Simulation summary

| crystal | space group | case | measured | theory | remark | result |
|---|---|---|---|---|---|---|
| L12 Pd3Sn | - | -0.75% biaxial strain in the (111) plane | - | SG4 | - | lowest ω_opt(Γ) (< 0 if imaginary) 118.0 cm-1 |
| Sn2PtS4Se2 | P3m1 | - | - | DD-r²SCANH | - | computed E_gap 1.15 eV |
| TaN | P-62m | - | volume = 11.34 Å³/atom (diffraction) | OFR2 | - | atomic volume 11.3 Å³ per atom |
| CoAg2SnSe4 | I-4 | - | - | PET-OMat-S (machine-learned potential) | not the ground state; without LO-TO splitting | highest Γ-point phonon frequency 232 cm-1 |
| MgCd3SeTeS2 | Amm2 | - | - | BEEF-vdW | - | me* 0.12 mₑ |
| Sr2PtCu3 | R-3m | - | - | DFT-PBEsol | - | computed E_gap 0.00 eV |
| ordered Sn0.125Si0.875C | F-43m | - | - | PET-OMAD-S (machine-learned potential) | - | empirically estimated Vickers hardness 22.09 GPa; aggregate compressional wave velocity VP 10.09 km s⁻¹; shear sound speed (polycrystalline) 6.137 km s⁻¹; Debye temperature derived from elastic moduli 907.8 K |
| ordered Mg0.5Hg0.5Se | P2_1/m | - | - | PET-MAD-S 1.6 (machine-learned potential) | - | formation energy from the elements -0.81 eV atom⁻¹ |